HSEsol run on vacancy-ordered double perovskite Rb2TeCl6 in #225 finished: calculated band gap = 3.25 eV [measured: optical gap = 2.38 eV (300 K, diffuse reflectance)]
PBE run on Sc4Fe5Co3 in #3 finished: density = 6.23 g/cm³, energy above competing phases = -3 meV/atom, cohesive energy = 4.99 eV/atom, states at Fermi level = 0.69 per eV per atom
r2SCAN run on KScW2O8 in #164 finished: energy of formation = -2.69 eV per atom
r2SCAN run on TiVIn2 in #123 finished: energy of formation = -0.14 eV per atom
r2SCAN run on Mn2OIBr in #107 finished: energy of formation = -1.30 eV per atom
r2SCAN run on CsAg2F7 in #15, nonmagnetic calculation finished: energy of formation = -1.63 eV per atom
r2SCAN run on Li3(CN2)(N3) in Cm finished: energy of formation = -0.47 eV per atom
PBE run on NaNiTiCl7 in #12 finished: net moment = 0.10 μB per atom
r2SCAN run on Ni3CuAl2 in #164 finished: net moment = 0.00 μB per atom
r2SCAN run on WI2Cl2 in #65 finished: net moment = 0.40 μB per atom
r2SCAN run on Ti2MoB6 in #166 finished: shear modulus = 245 GPa, Young's modulus = 569 GPa
r2SCAN+rVV10 run on AuF3 in #140 finished: energy of formation = -1.02 eV per atom [measured: AuF3 (P6122): formation enthalpy = -86.9 kcal/mol (single crystal, 298 K)]
r2SCAN+rVV10 run on Ta3CN in #156 finished: calculated band gap = 0.00 eV
r2SCAN+U run on CuCo2F9 in #5 finished: net moment = 0.00 μB per atom
r2SCAN+rVV10 run on TlCuCl2F in Cmme finished: largest altermagnetic splitting = 0.37 eV, mean altermagnetic splitting = 0.062 eV, lead of the best altermagnetic order over the best other = -0.1 meV per magnetic atom
HSE06 run on K3La5As6 in #146 finished: calculated band gap = 1.00 eV